Q: What does PBEsol give for wurtzite CuCl (space group P6_3mc, no. 186) (biaxially strained by +3% in the (0001) plane)?
A: The strain normal to the (0001) plane is -3.121 %.

Q: What does LDA give for BaMoP2O8 (space group C2/m, no. 12) (+1% uniaxial strain parallel to [001])?
A: The largest spin moment on one atom is 1.548 μB.
Experimentally, BaMoP2O8 (C2/m) has an ordered moment of 1.42 μB (for Mo, with a calculated covalent form factor, at 1.5 K, by neutron diffraction, on a powder).

Q: What does PBE give for SmV10Mo2 (space group Immm, no. 71)?
A: The energy of formation is 0.17 eV per atom.

Q: What does GW (G0W0 from PBE) give for KO3Br (space group R3m, no. 160) (biaxially strained by -2% in the (0001) plane)?
A: The calculated band gap is 6.55 eV.

Task: estimate the PBEsol result for LiLuO2 (space group I41/amd).
Answer: lattice constant a 4.310 Å, lattice constant c 9.884 Å, density 7.737 g/cm³ and mean distance to the nearest neighbour 2.170 Å
In experiments on it, a = 4.37, c = 9.9 Å (tetragonal, powder).

Q: What does MACE-MPA-0+D3(BJ) (machine-learned potential) give for Ag2TeO3 (space group Pma2, no. 28)?
A: The highest zone-centre vibration of the computed cell is 611.7 cm⁻¹.

Task: estimate the PBE result for Pd2CoNiGe2 (space group P-6m2, no. 187) (in the Pd2PtNiGe2 lattice).
Answer: density of states within about 0.2 eV of the Fermi level 0.662 states/eV per atom

Q: What does PBEsol give for EuTiO3 (space group Pm-3m) (+1.5% biaxial strain in the (001) plane)?
A: The net moment is 1.37 μB per atom.
Experiment gives unstrained EuTiO3 (perovskite, slightly tetragonal at low temperature, I4/mcm) a saturation moment per atom of 1.346 μB (powder, SQUID magnetometry).